Simulation summary

crystal	symmetry	case	functional	theoretical smallest direct gap [eV]	lab value
HfO2	Pca21	+1.5% biaxial strain in the (001) plane	DFT (PBE)	4.607	unstrained HfO2 (monoclinic, P21/c): smallest direct gap 5.61 eV (powder, 300 K, diffuse reflectance)
ordered Bi2S0.5Se2.5	-	2D slab	HSE06@PBE	1.734	-
rhombohedral Pb3Ge3WO12	R3, No. 146	-	HSE06@PBE	5.062	-
orthorhombic ordered Ga0.25Sc0.75N	Cmmm, No. 65	-	PBE0	2.318	-
trigonal Ga3PAs2	P3m1, No. 156	-	HSE06@PBE	1.448	-
trigonal ordered SnS1.5Se0.5	P3m1, No. 156	-	HSE06@PBE	1.751	-
tetragonal SnTi2Sr3O9	P4/mmm, No. 123	+4.5% biaxial strain in the (001) plane	PBE0	4.135	-
wurtzite CdTe	P63mc	-	LDA (VWN)	0.430	CdTe (P63mc): band gap 1.47 eV (film, UV-Vis absorption)
trigonal ordered In0.75Ga0.25N	P3m1, No. 156	-	DFT (r2SCAN)	0.278	-
monoclinic Ge2HfN4	Pm, No. 6	-	DFT (PBEsol)	1.500	-
tetragonal PbCsBr2Cl	P4/mmm, No. 123	-0.8% biaxial strain in the (100) plane	PBEsol0	3.096	unstrained PbCsBr2Cl (alloy, Pnma): band gap 2.59 eV
Sn2Si3GeN8	Pm	-	DFT (PBEsol)	1.932	-
NaNO2	Imm2	-	GW (G₀W₀@PBE)	6.760	optical gap 3.14 eV (293 K)
orthorhombic Ti2HfPb3O9	Cmmm, No. 65	at 4 GPa	DFT (PBEsol)	2.061	-
tetragonal Y2MgO4	I4/mmm, No. 139	at 2 GPa	HSE06@PBE	4.967	-
Au2S	Pn-3m	-	DFT-LDA	1.998	-